Computed values

Crystal  Symmetry  Case  Theory  Remark  Total magnetic moment per atom [μB/atom]  experiment
V-Au compound VAu$_{2}$  I4/mmm  -  HISS  not the ground state  0.98  -
sodium chromium titanium sulfide (NaCrTiS$_{4}$)  Cm  -  HSE06  -  0.43  -
MnCoNiIn  F-43m  -  HSE06  -  1.48  -
D019 Co$_{3}$W  -  -3% biaxial strain in the (0001) plane  HSE06  -  0.64  -
NiBa$_{2}$SeO$_{6}$  Fm$\bar{3}$m  -  GAM  not the ground state  0.20  -
L10 CoPt  P4/mmm  -  mBEEF  -  1.18  net moment 1.2 μB/atom
Mn-Ni compound MnNi$_{5}$  Cmmm  +1.12% shear strain between [100] and [010]  PBEsol  -  0.99  -
CeScSi  I4/mmm  -  PBEsol  -  0.35  -
ruthenium aluminum chloride (RuAlCl$_{6}$)  R$\bar{3}$m  +2% uniaxial strain along [0001], other dimensions held  r2SCAN  not the ground state  0.00  -
MnFe7  Fm-3m  -  vdW-DF-cx+SOC  -  2.68  -
cubic Laves phase Co$_{2}$Yb  -  +3% biaxial strain in the (001) plane  PBEsol  doubtful  0.90  -
Y-Ti-Cu compound YTiCu$_{2}$  P4/mmm  on the lattice of YTiRu2  HSE12s  -  0.38  -
Mn5Fe3  R32  -  optB88-vdW  -  1.31  -
VSnAsO$_{6}$  P312  -  SOGGA  not the ground state  0.20  -
V6WO12  R-3  -  PBEsol+U  -  0.63  -
L12 Co$_{3}$Ti  -  +1.5% biaxial strain in the (001) plane, other dimensions held  rSCAN  doubtful  0.69  -